Calculated properties

With DFT (PBEsol), we obtain for tetragonal cadmium zirconium nitride CdZrN2 in I41/amd (+0.5% uniaxial strain along [001]) a volume per atom of 13 A^3/atom.
Calculations on monoclinic CsKLaBiTe4 in P2/m with AM05 yield a volume per atom of 40 A^3/atom.
With DFT (PBEsol), we obtain for rhombohedral vanadium indium oxide VIn3O6 in R3 (spins alternating (0001) planes) a maximum local spin moment of 1.693 Bohr magnetons and an energy difference E − EFM (reference initialized as FM) of 12.02 meV per V atom.
Calculations on tetragonal Sc-Ni-Bi compound ScNiBi2 in P4/nmm with PBEsol+DMFT yield a calculated VBM–CBM gap of 0.0 eV.
Calculations on hexagonal indium aluminum carbide InAl2C in P63/mmc (at 2 GPa) with DFT (PBEsol) yield a volume per atom of 14 A^3/atom.
With DFT (PBEsol), we obtain for monoclinic BiInSb2Te6 in C2 (C2 order with 54% unlike pairs) a theoretical density of 7.121 g/cc, an average nearest-neighbor distance of 3.080 Å, a unit-cell edge length a of 7.823 Å, a cell parameter along the b axis of 22.51 Å, a lattice parameter c of 7.500 Å and a conventional unit cell angle β of 109.7 degrees.
With PET-MAD-S 1.6 (machine-learned potential), we obtain for monoclinic Ga5AlN3As3 in Cm (remark: without LO-TO splitting) a highest optical phonon frequency at Γ of 615 cm-1.
Calculations on tetragonal Na2HI in P4/mmm with PBEsol+D3 yield an imaginary refractive index (193 nm) of 0.750.
Calculations on orthorhombic magnesium gallium telluride MgGa2Te4 in Aem2 with hybrid DFT (HSE06) yield a calculated VBM–CBM gap of 1.7 eV.
With DFT (r2SCAN), we obtain for tetragonal Hg2SeS in P-4m2 a unit-cell edge length a of 4.287 Å, a lattice parameter c of 6.069 Å, a theoretical density of 7.625 g/cc and an average nearest-neighbor distance of 2.606 Å.
With MGGAC, we obtain for CrB in Cmcm (+3% shear strain between [001] and [100]) a density of states within about 0.2 eV of the Fermi energy of 0.607 states/eV per atom and a Fermi velocity averaged over the Fermi surface of 3.563 10⁵ m/s.
Calculations on VW3C2N2 in P3m1 with hybrid DFT (HSE06) yield a ΔEf of -0.3 eV/atom.
With GFN1-xTB (tight binding), we obtain for In2Ga5N7 in R3m (remark: without LO-TO splitting) a highest optical phonon frequency at Γ of 513 cm-1.
Calculations on monoclinic C12H9NOS2 in P21/c (at 1 GPa) with r²SCAN+rVV10 yield a reciprocal of the direction-averaged inverse hole effective mass of 1.590 m_0.
With hybrid DFT (HSE06), we obtain for orthorhombic magnesium silver aluminum sulfide Mg2AgAlS4 in Aem2 a theoretical density of 2.934 g/cc, an average nearest-neighbor distance of 2.332 Å, a unit-cell edge length a of 7.885 Å, a cell parameter along the b axis of 7.881 Å and a lattice parameter c of 11.36 Å.
Calculations on orthorhombic Ta-Ru-Pt compound Ta2RuPt in Cmmm with r²SCAN-L yield a density of states within about 0.2 eV of the Fermi energy of 0.537 states/eV per atom.
With BEEF-vdW, we obtain for tetragonal Ca3AsBrCl2 in P4/mmm a reciprocal of the direction-averaged inverse hole effective mass of 0.442 m_0, a G_VRH of 24.23 GPa, an E_Hill of 59.10 GPa, an elastic constant C11 of 78.36 GPa and an elastic constant C12 of 11.51 GPa.
Calculations on monoclinic sodium aluminum gallium sulfide Na2AlGaS4 in C2 with DFT (PBEsol) yield a ΔEf of -1.0 eV/atom.
With rigid-ion Morse (force field), we obtain for calcium ferrite-type CaAl2O4 (at 16 GPa) a volume per atom of 9 A^3/atom. In the lab, CaAl2O4 (P21/c) at ambient pressure shows a volume of 12.73 Å³/atom (diffraction).
Calculations on tetragonal Ti-W compound TiW in P42/mmc with DFT (r2SCAN) yield a ΔEf of 0.0 eV/atom.
Calculations on orthorhombic Li2HgGeS2Se2 in Fmm2 (-1% biaxial strain in the (001) plane) with DFT (r2SCAN) yield an E_strained − E_unstrained of 0.876 meV atom⁻¹ and a mean in-plane stress σ∥ (positive = tensile) of -0.619 GPa.
Calculations on rhombohedral Au-Ag-In compound Au3AgIn4 in R3 with DFT (LDA) yield a density of states within about 0.2 eV of the Fermi energy of 0.273 states/eV per atom.
Calculations on In4BN2As3 in R3m with SCAN+rVV10 (remark: doubtful: it includes the strain energy of another functional's geometry) yield a ΔEf of 0.0 eV/atom.
With DFT (LDA), we obtain for monoclinic hafnium gallium fluoride HfGa2F8 in C2/m a ΔEf of -3.2 eV/atom.
With MACE-MPA-0 (machine-learned potential), we obtain for CdIn2GeBi4 in I-42m a volume per atom of 38 A^3/atom.
Calculations on tetragonal Nb-Mo-Ru compound Nb6MoRu in I4/mmm with PET-OMAD-S (machine-learned potential) (remark: without LO-TO splitting) yield a highest optical phonon frequency at Γ of 229 cm-1.
With DFT (r2SCAN), we obtain for monoclinic PbGe2Br6 in C2/m a theoretical density of 3.267 g/cc, an average nearest-neighbor distance of 2.595 Å, a unit-cell edge length a of 14.93 Å, a cell parameter along the b axis of 8.675 Å, a lattice parameter c of 6.831 Å and a conventional unit cell angle β of 107.1 degrees.
Calculations on orthorhombic Ti-Nb-Ir compound Ti5NbIr6 in Immm with DFT (LDA) yield a density of states within about 0.4 eV of the Fermi energy of 0.628 states/eV per atom.
Calculations on tetragonal uranium cobalt germanide UCo2Ge2 in I4/mmm with DFT (PBEsol) (remark: doubtful) yield a magnetic moment of 0.5 μ_B/atom.
Calculations on C6H6O4 in P21 (at 2 GPa) with optB88-vdW (remark: doubtful) yield a reciprocal of the direction-averaged inverse hole effective mass of 2.844 m_0.
Calculations on monoclinic Au-Cd compound Au8Cd3 in C2/m (on the lattice of Au8Ag3) with optB86b-vdW yield a density of states within about 0.4 eV of the Fermi energy of 0.283 states/eV per atom.
Calculations on cubic Ti-Ag compound TiAg3 in Fm-3m with DFT (r2SCAN) yield a volume per atom of 17 A^3/atom.